HSEsol run on BaGa2GeS6 (P1) finished: calculated VBM–CBM gap = 3.67 eV; vs observed: BaGa2GeS6 (alloy, R3): band gap = 3.23 eV
DFT-HSE06 run on CsPt2ScTe6 (P-31m) finished: calculated VBM–CBM gap = 0.84 eV
r2SCANh run on trilithium arsenide (Li3As) (Fm-3m) finished: calculated VBM–CBM gap = 2.06 eV
DFT-HSE06 run on manganese monouranate (MnUO4) (R-3m) finished: calculated VBM–CBM gap = 2.43 eV
r2SCAN+rVV10 run on EuBrCl (Pnma) finished: calculated VBM–CBM gap = 1.15 eV
DFT-HSE06 run on lithium potassium sulphate (KLiSO4) (I-4) finished: calculated VBM–CBM gap = 7.49 eV
DFT-HSE06 run on YSeS (P21/c) finished: calculated VBM–CBM gap = 1.57 eV
r2SCAN+U+rVV10 run on Tl3MoCl5 (Cmcm) finished: calculated VBM–CBM gap = 2.27 eV